We ran r2SCAN+rVV10 on cubic YRuGa₃ (space group Pm-3m, cubic) and found that its shear modulus is 69 GPa and its Young's modulus is 174 GPa. When the (210) surface of Al4SnO7 (space group Pmn21) is calculated with r2SCAN, the ionization potential is 6.74 eV. When the (100) surface of Y5Pb4 (space group Cmce) is calculated with r2SCAN, the work function is 4.55 eV. We ran PBEsol on the (110) surface of NaRh4As12 (space group Im-3) and found that its surface energy is 1.14 J/m². When Ba3CaNb2O9 (space group P-3m1) is calculated with r2SCAN, the density is 5.87 g/cm³, the energy above competing phases is -58 meV/atom and the cohesive energy is 6.34 eV/atom. When monoclinic Na₂ZrSiO₅ (space group P2₁/c, monoclinic) is calculated with HSE06, the calculated least direct gap is 5.74 eV and the calculated band gap with spin-orbit coupling is 5.74 eV. When the (100) surface of TiPtSi (space group Pnma) is calculated with r2SCAN+rVV10, the surface energy is 2.73 J/m². When the (100) surface plane of triclinic SrMg₈Hg₃Se₁₂ (space group P1, triclinic) is calculated with r2SCAN (remark: may be polar), the surface energy is 0.57 J/m². We ran r2SCAN on orthorhombic Lu₂MgSe₄ (space group Pnma, orthorhombic) and found that its net moment is 0.00 μB per atom. When Zr5Sn4 (space group P63/mcm) is calculated with r2SCAN+rVV10, the bulk modulus is 114 GPa. We ran r2SCAN+rVV10 on trigonal barium zinc oxide (space group P3₁21, trigonal) and found that its depth of the self-trapped hole's level is 0.79 eV and its hole self-trapping energy is 0.28 eV. When interstitial H in Mg3CdSe4 (space group P-43m) is calculated with r2SCAN+rVV10, the binding energy of one added H atom is -2.00 eV, the volume that one added H atom takes up is 1.8 Å³ and the change of the cell's net moment with one H atom added is 1 μB. When MgAl2S4 (space group R-3m) is calculated with HSE06+D3, the volume is 19.7 Å³ per atom. Measurements on MgAl2S4 (Pnma) find a volume of 19.10 Å³/atom (diffraction). We ran r2SCAN on the (112) surface plane of tetragonal Fe₂BeSi (space group I4/mmm, tetragonal) and found that its work function is 4.83 eV. When orthorhombic TbReB₄ (space group Pbam, orthorhombic) is calculated with r2SCAN (remark: 4f moments left out), the net moment is 0.00 μB per atom. We ran r2SCAN on cubic Cu₃TiS₄ (space group P-43m, cubic) and found that its density is 3.77 g/cm³, its energy above competing phases is 20 meV/atom, its cohesive energy is 4.27 eV/atom and its states at Fermi level is 0.88 per eV per atom. We ran r2SCAN on rhombohedral Pt₉Ag₁₇Tl (space group R3m, rhombohedral) (without spin polarization) and found that its energy of formation is -0.04 eV per atom. We ran HSE06 on Ca3In2Br8 (space group C2/m) and found that its calculated least direct gap is 4.25 eV. When the (100) surface plane of cubic CaHg₃Se₄ (space group P-43m, cubic) is calculated with r2SCAN+rVV10, the ionization potential is 6.06 eV. We ran r2SCAN+rVV10 on rhombohedral bismuth triselenide and found that its net moment is 0.00 μB per atom. When cubic AgS₂ (space group Pa-3, cubic) is calculated with r2SCAN, the energy of formation is -0.08 eV per atom. When orthorhombic antimony(III) sulfide (space group Pnma, orthorhombic) is calculated with HSE06+D3, the calculated band gap is 1.68 eV. Measurements on it find a band gap of 1.7 eV (orthorhombic stibnite, single crystal, optical absorption). When He in an interstitial position in hexagonal Ti₁₀Ga₃As₃ (space group P-62m, hexagonal) is calculated with r2SCAN, the binding energy of one added He atom is -2.01 eV, the volume that one added He atom takes up is 4.8 Å³ and the change of the cell's net moment with one He atom added is 0.01 μB. When Zn2Ge3O8 (space group P4332) is calculated with evGW0, the calculated band gap is 5.58 eV. When rhombohedral Pr₂PdZn₁₆ (space group R3m, rhombohedral) is calculated with r2SCAN, the density is 7.82 g/cm³, the energy above competing phases is -1 meV/atom and the states at Fermi level is 0.35 per eV per atom. We ran r2SCAN on perovskite barium uranate(IV) (space group Pnma, orthorhombic) (remark: the magnetic order is undecided) and found that its largest atomic moment is 1.65 μB and its magnetisation is 0.27 T. We ran r2SCAN on Ti3AlC2 (space group P63/mmc) and found that its share of the equilibrium shape on {0001} is 23.3 %. When monoclinic ZnSnSbAs (space group Cc, monoclinic) is calculated with QSGW with the vertex, the band gap by QSGW with the vertex is 0.55 eV and the least direct gap by QSGW with the vertex is 0.55 eV. We ran r2SCAN+U on monoclinic Li₄Fe₃Cr₃Nb₂O₁₆ (space group Cm, monoclinic) and found that its bulk modulus is 152 GPa. When tetragonal Ag₂CuSbTe₄ (space group I-42m, tetragonal) is calculated with r2SCAN+rVV10, the density is 6.16 g/cm³, the energy above competing phases is 78 meV/atom, the cohesive energy is 2.92 eV/atom and the states at Fermi level is 0.32 per eV per atom. When hexagonal Fe₃Al₂Ge (space group P6₃/mmc, hexagonal) is calculated with r2SCAN+rVV10, the net moment is 0.00 μB per atom. When YBi3O6 (space group Pa-3) is calculated with r2SCAN, the net moment is 0.00 μB per atom.